Formula & Symmetry & Case & measured & Method & Remark & Result \\
\hline
alpha-SnO & P4/nmm & - & volume = 17.46 Å³/atom (diffraction) & rev-vdW-DF2 & - & average volume per atom 17.9 Å^3/atom \\
Hf5CrIn2 & I4/mcm & - & - & PBE & - & cell parameter a 11.20 angstrom; unit-cell edge length c 5.450 angstrom \\
IrRu2Co & P-6m2 & - & - & MACE-MPA-0 (machine-learned potential) & - & lowest zone-center optical phonon frequency (negative if imaginary) 112.7 cm^-1 \\
GeSiO4 & P321 & ε_biax = +2% in the (0001) plane & - & r2SCAN & doubtful & harmonic mean of the directional hole effective masses 2.240 m_0 \\
YLuCl6 & - & isolated sheet, biaxially strained in plane by +3% & - & r2SCAN & - & ionization potential 8.73 eV \\
2H-PbI2 & P-3m1 & - & - & PBEsol+D3(BJ) & - & me* 0.28 m_0 \\
LaGa2 & P6/mmm & on the lattice of YGa2 & - & r2SCAN & - & N(E) within ~0.2 eV of EF 0.499 states/eV per atom; mean magnitude of the group velocity on the Fermi surface 4.827 10⁵ m/s \\
HfRu2N3 & P-3m1 & - & - & PET-OMat-S (machine-learned potential) & - & Voigt–Reuss–Hill shear modulus 145.5 GPa; aggregate Young's modulus Y (VRH) 374.8 GPa; elastic stiffness c11 543.0 GPa; elastic stiffness c12 237.7 GPa; elastic stiffness c13 182.7 GPa; elastic stiffness c33 400.1 GPa \\
In2Ga2SbAs2P & Pmm2 & - & - & PET-OMat-S (machine-learned potential) & without LO-TO splitting & top zone-centre optical mode 300 cm^-1 \\
ScGe2SbTe5 & P3m1 & +1.6% strain applied along the [1-100] axis & - & rev-vdW-DF2 & - & mean ε_trans -0.424 % \\
Ti4NbN5 & R-3m & +1.5% uniaxial deformation along [11-20], cell otherwise fixed & - & PBE & - & mean nearest-neighbour distance 2.131 angstrom; d_min(Ti–first shell) 2.115 angstrom; maximum first-shell bond length around titanium 2.150 angstrom \\
fluorite-type PtGa2 & Fm-3m & fixed PtAl2 cell & - & MACE-MPA-0 (machine-learned potential) & - & Voigt–Reuss–Hill shear modulus 16.06 GPa; aggregate Young's modulus Y (VRH) 45.99 GPa; elastic stiffness c11 125.7 GPa; elastic stiffness c12 105.8 GPa; elastic stiffness c44 22.18 GPa \\
SiGe & R3m & ε_biax = -0.5% in the (11-20) plane & - & PET-OMat-S (machine-learned potential) & - & strain-induced change in total energy 0.616 meV atom⁻¹; ⟨σ∥⟩ (tension positive) -0.873 GPa \\
MgAgAs-type ScAuSn & - & - & - & HSE06 & - & computed E_gap 0.29 eV \\
Ga4TeSeS2 & - & isolated sheet, biaxially strained in plane by +4% & - & LDA & - & me* 0.18 m_0 \\
GaS & - & sheet, -0.5% uniaxial strain in its plane, at right angles to a shortest lattice vector & - & HSE06@PBE & - & computed E_gap 3.25 eV \\